With HSE06+D3(BJ), we obtain for Nb2O2IBr3 in P1 a theoretical E_gap of 1.8 eV. With r2SCAN, we obtain for wurtzite gallium phosphide in P63mc ((10-10) in-plane biaxial strain of -0.75%) an atomic volume of 20 Å^3/atom. Experiment gives unstrained GaP (F-43m) a volume of 20.24 Å³/atom (diffraction). Calculations on La2CuSiAl6 in P4mm with PBEsol yield a frequency of the lowest Γ-point optical mode (negative values denote imaginary frequencies) of 76.87 cm^-1, a phonon-induced electrical resistivity parallel to the basal plane at room temperature of 43.46 μΩ-cm, a c-axis ρ_e-ph at room temperature of 29.29 μΩ-cm, an electron-phonon coupling constant λ of 0.480 and an average distance an electron travels between collisions at room temperature of 4.772 nm. With r2SCAN, we obtain for Ba4SbICl4 in Cm (uniaxially strained by +0.5% along [010]) a total (electronic + ionic) dielectric constant of 9. With r2SCAN, we obtain for InTaSe4 in P2/c an enthalpy of formation of -0.7 eV/atom. Calculations on Nb2MoRu4Ir in P4/mmm with MACE-MPA-0 (machine-learned potential) (remark: without LO-TO splitting) yield a highest-frequency Γ mode without LO–TO splitting of 195 cm^-1. With PBEsol, we obtain for La2Ni3Ge in R-3m a frequency of the lowest Γ-point optical mode (negative values denote imaginary frequencies) of 75.02 cm^-1. Calculations on LiZrIrSi in F-43m with mTASK yield a theoretical E_gap of 2.0 eV. With PBEsol, we obtain for LaInF6 in Fm-3m ((001) in-plane biaxial strain of -1%) a frequency of the lowest Γ-point optical mode (negative values denote imaginary frequencies) of -53.14 cm^-1, a relative permittivity ε_r (electronic contribution, averaged over directions) of 2.081, a static refractive index n(0) averaged over directions of 1.443 and a birefringence Δn (n_e − n_o) of 0.001. With mBEEF, we obtain for BaSrInRh3O8 in R3m an atomic volume of 15 Å^3/atom. Calculations on FeV in Pm-3m with HLE17 (remark: doubtful) yield a density of states N(E) averaged over approximately E_F ± 0.2 eV of 1.118 states/eV per atom, an average electron speed at the Fermi level of 3.841 10⁵ m/s, a spin polarisation in the vicinity of the Fermi level of 45.43 % and a maximum site-projected spin moment of 2.537 μB. When it is measured, the ordered moment is 0.9 μB (for Fe, ordered alloy, sublattice average, slight atomic disorder, neutron diffraction). With LDA, we obtain for Mg2SeTe in P3m1 (pressurized to 4.5 GPa) a theoretical E_g (direct) of 1.902 eV. With r2SCAN, we obtain for MgCrO2 in P4/mmm (remark: not the ground state) a density of states N(E) averaged over approximately E_F ± 0.2 eV of 0.208 states/eV per atom, an average electron speed at the Fermi level of 4.676 10⁵ m/s, a spin polarisation in the vicinity of the Fermi level of 91.42 % and a maximum site-projected spin moment of 3.442 μB. With optB88-vdW, we obtain for W2SiGe in P2/m (same cell size and shape as Ti2SiGe) a density of states N(E) averaged over approximately E_F ± 0.2 eV of 0.819 states/eV per atom and an average electron speed at the Fermi level of 4.481 10⁵ m/s. Calculations on Au2Ga2SSe3 in C2 with r2SCAN (remark: doubtful: this method may have relaxed the cell to another structure than the given one; without LO-TO splitting) yield a highest-frequency Γ mode without LO–TO splitting of 338 cm^-1. Calculations on Sn2PbSSeTe in I4mm with r2SCAN yield an atomic volume of 29 Å^3/atom. Calculations on SnGeSi in P3m1 (+2% biaxial strain in the (0001) plane) with SevenNet-l3i5 (machine-learned potential) yield an atomic volume of 27 Å^3/atom. Calculations on Nb2Mn3Sn in R-3m with HSE06 (remark: doubtful; without LO-TO splitting) yield a highest-frequency Γ mode without LO–TO splitting of 371 cm^-1. With r2SCAN, we obtain for Ge4SSeTe2 in Pm a m_h* (harmonic average over directions) of 1.061 mₑ. With PBEsol, we obtain for Sc4AlGa3 in Cm (pressurized to 5 GPa) (remark: without LO-TO splitting) a highest-frequency Γ mode without LO–TO splitting of 361 cm^-1. With PBEsol, we obtain for Ca2AsP3N8 in P1 (remark: doubtful) a m_h* (harmonic average over directions) of 1.197 mₑ. Calculations on RbLi2TeF in P4/mmm with SevenNet-0 (machine-learned potential) yield an elastic stiffness coefficient c11 of 45.15 GPa, an elastic stiffness coefficient c12 of 44.99 GPa, an elastic stiffness coefficient c13 of 9.82 GPa, an elastic stiffness coefficient c33 of 62.94 GPa and an elastic stiffness coefficient c44 of 5.95 GPa. With rVV10, we obtain for Sn4SSeTe2 in Pm an enthalpy of formation of -0.4 eV/atom. Calculations on titanium monosulfide in P-6m2 (under +2.25% shear between [1-100] and [0001]) with r2SCAN-L yield a density of states N(E) averaged over approximately E_F ± 0.2 eV of 0.181 states/eV per atom, an average electron speed at the Fermi level of 2.218 10⁵ m/s, an energy difference ΔE with respect to the unstrained lattice of 3.252 meV/atom and a shear stress σ_s of 3.106 GPa. With PBEsol, we obtain for TiRu4Al3 in I4/mmm a bulk modulus B of 224 GPa. With HSE06, we obtain for Ca6Ni3Pd2Rh in Immm a theoretical E_gap of 0.0 eV. With HSE06, we obtain for KNa2Au3SbP in R3m an enthalpy of formation of -0.5 eV/atom. With N12, we obtain for Ti2AlAg in P4/mmm a density of states N(E) averaged over approximately E_F ± 0.2 eV of 1.268 states/eV per atom, an average electron speed at the Fermi level of 2.844 10⁵ m/s, an elastic stiffness coefficient c11 of 136.9 GPa, an elastic stiffness coefficient c12 of 92.69 GPa, an elastic stiffness coefficient c13 of 107.9 GPa and an elastic stiffness coefficient c33 of 154.9 GPa. Calculations on Al3BN2P2 in P-4m2 ((001) in-plane biaxial strain of +1.6%) with TPSS yield an atomic volume of 13 Å^3/atom. Calculations on Sc2InAl3As6 in Pm with PET-OMat-S (machine-learned potential) yield an atomic volume of 20 Å^3/atom. With PET-OMat-S (machine-learned potential), we obtain for Ca2HgP2 in I4/mmm a VRH shear modulus G of 14.47 GPa, a Hill Young's modulus E_H of 38.57 GPa, an elastic stiffness coefficient c11 of 74.63 GPa, an elastic stiffness coefficient c12 of 28.39 GPa, an elastic stiffness coefficient c13 of 9.02 GPa and an elastic stiffness coefficient c33 of 104.5 GPa. Calculations on Fr2CsK3Cl6 in C2/m with PBEsol yield a conduction-band effective mass of 0.39 mₑ.